Simulation summary

compound; space group; system; expt.; method; remark; calculated band gap [eV]
intermetallic Y2HgAl; P4/mmm; -; -; PBEsol; -; 0.00
Si6H12N3OP; R3m; -; -; r2SCAN+rVV10; -; 2.83
Cd3Be2STe4; Cm; +3% shear strain between [010] and [100]; -; PBEsol; -; 1.15
intermetallic Fe4Co3Ni; Pmmm; -; -; PBEsol; -; 0.00
AgHg2InSe2S2; P1; -; -; CAM-B3LYP; -; 3.12
alpha-tellurium dioxide; -; -1% [001] uniaxial strain; unstrained TeO2 (α, P41212): optical gap 3.75 eV; HSE06; -; 4.14
barium manganese oxide (Ba2MnO3); P-3m1; at a pressure of 16 GPa; -; HSE06; doubtful: two programs disagree under PBEsol; 1.88
silver manganese tungsten oxide (Ag2MnWO6); R3; -; -; r2SCAN; -; 1.63
intermetallic PtCo3Al4; Im-3m; -; -; HSE06; -; 0.00
CaSn2Bi2; P63/mmc; -; -; HSE12; -; 0.00
fcc elemental silver; -; (111) biaxial strain, ε∥ = +1.5%, ε⊥ = 0; unstrained Ag (Fm-3m): band gap 0 eV (a metal, no gap); HSE06; -; 0.00
Pb5ZnS2Te4; Cm; -; -; TPSSh; -; 1.36
černýite (CCdTS); -; +1% [110] uniaxial strain, lateral dimensions fixed; unstrained Cu2CdSnS4 (I-42m): band gap 1.38 eV; HSE06; -; 1.21
Hf3TaS5Te3; P3m1; -; -; HSE06; -; 0.00
intermetallic Mn2Fe3Co2; Cm; shear strain of +3.6% between the [010] and [001] directions; -; HSE12; -; 0.00
yttrium scandium zinc nitride (Y3Sc3Zn2N2); R-3m; -; -; HSE06; -; 0.00